With SevenNet-l3i5 (machine-learned potential), we obtain for Ag<sub>5</sub>NiSn<sub>2</sub> (Pmm2) (remark: without LO-TO splitting) a highest Γ-point phonon frequency of 153 cm-1.
With PW91, we obtain for SiC (silicon carbide) (P6<sub>3</sub>/mmc) (uniaxially strained by +1% along [11-20]) a computed bandgap energy of 0.00 eV. When unstrained SiC (3C) is measured, the band gap is 2.3 eV (indirect; same value listed for 0 K and room temperature).
With GGA-PBEsol, we obtain for MgMn<sub>6</sub>Sn<sub>6</sub> (P6/mmm) (antiferromagnetic order between adjacent (0001) planes) an a of 5.375 angstrom, a cell length c of 8.804 angstrom, a density of 8.037 g/cm^3 and an average nearest-neighbor distance ⟨d<sub>NN</sub>⟩ of 2.716 angstrom. Measurements on MgMn6Sn6 (P6/mmm) find a = 5.52, c = 9.043 Å (powder XRD).
Calculations on AlTaO<sub>4</sub> (aluminum tantalate) (P-1) (P-1-ordered, unlike-pair fraction 53%) with GGA-PBE yield a total energy with respect to the C2/m-ordered phase of 47.59 meV/atom.
Calculations on La2Sc2Si3 (P-6m2) with GGA-PBEsol yield an a of 4.480 angstrom, a cell length c of 11.31 angstrom, a density of 3.817 g/cm^3 and an average nearest-neighbor distance ⟨d<sub>NN</sub>⟩ of 2.677 angstrom.
With GGA-PBE, we obtain for vacancy-ordered double perovskite rubidium hexabromotellurate a computed minimum direct energy gap of 2.260 eV.
Calculations on wurtzite magnesium oxide (P6<sub>3</sub>mc) with SevenNet-0 (machine-learned potential) yield an E<sub>form</sub> of -2.65 eV/atom. As measured, MgO (Fm-3m) has a formation enthalpy of -601.6 kJ/mol (298 K, microcrystal).
Calculations on Ti<sub>2</sub>InCN<sub>2</sub> (Cm) with GGA-PBE yield an a of 13.79 angstrom, a unit-cell parameter b of 3.128 angstrom, a cell length c of 6.347 angstrom, a density of 6.254 g/cm^3, an average nearest-neighbor distance ⟨d<sub>NN</sub>⟩ of 2.134 angstrom and a conventional unit-cell parameter β of 103.5 °.